Ga2AsBi (P3m1), +2% uniaxial deformation along [1-100] by DFT-PBE → total energy per atom referenced to zero strain 1.998 meV atom⁻¹, axial stress under uniaxial loading (tensile positive) 1.238 GPa
CsAlSeTe (Fmmm) by DFT-PBEsol → average electron effective mass 0.40 m_0
SnGe3 (P3m1), (0001)-plane biaxial strain: +0.8% by PET-OMat-S (machine-learned potential) → total energy per atom referenced to zero strain 1.199 meV atom⁻¹, mean biaxial stress (tension positive) 0.879 GPa
In3Al2As4P (R3m) by DFT-PBE (remark: doubtful: the gap is so narrow that the bands may be inverted) → average electron effective mass 0.03 m_0
NbMo3S7Se (P3m1), (0001)-plane biaxial strain: +1% by PBE+D3(BJ) → calculated VBM–CBM gap 0.00 eV
Mn3IrCu2Al6 (P2/m), at 4.5 GPa by revTPSS → calculated VBM–CBM gap 0.00 eV
Sn3Ge3N8 (R-3m), +0.75% biaxial strain in the (0001) plane by DFT-PBEsol → lattice strain Δd/d0 of the (0001) planes -0.307 %
MgAl2As2 (R-3m) by DFT-PBE → bulk modulus B 60 GPa
YBi2O4Cl (P4/mmm), +0.75% uniaxial deformation along [001] by DFT-PBEsol → atomic volume 16.6 A^3/atom; vs measured: unstrained YBi2O4Cl (P4/mmm): volume 16.46 Å³/atom (diffraction)
Ge2SiN4 (Cc), -1% uniaxial deformation along [010] by DFT (LDA) (remark: doubtful) → hole eff. mass (directional harmonic avg.) 1.369 m_0
Cd5ZnS3Se3 (P3m1) by Stillinger-Weber (force field) → C44 31.91 GPa, Hill-averaged Poisson ratio 0.265, longitudinal sound velocity vl (polycrystalline) 4.577 km/s, aggregate shear-wave velocity VS 2.587 km/s, Debye characteristic temperature from elastic data 292.2 K
MoReS3Se, sheet, -0.5% biaxial strain in its plane by DFT-PBE → mean nearest-neighbour distance 2.417 Å, distance between the outermost atomic planes 3.456 Å, minimum first-shell distance around Re 2.374 Å, maximum distance from Re to its first-shell neighbors 2.519 Å
SnWS4 (P2/m) by rev-vdW-DF2 → N(E) within ~0.2 eV of EF 0.272 states/eV per atom
ZnCdAl (P4mm) by SevenNet-0 (machine-learned potential) → atomic volume 19.4 A^3/atom
GeCO4 (P4/nbm), lattice fixed to that of PbCO4 by DFT-PBE → N(E) within ~0.4 eV of EF 0.676 states/eV per atom
PbHgS2 (R-3m) by DFT-r2SCAN → atomic volume 23.6 A^3/atom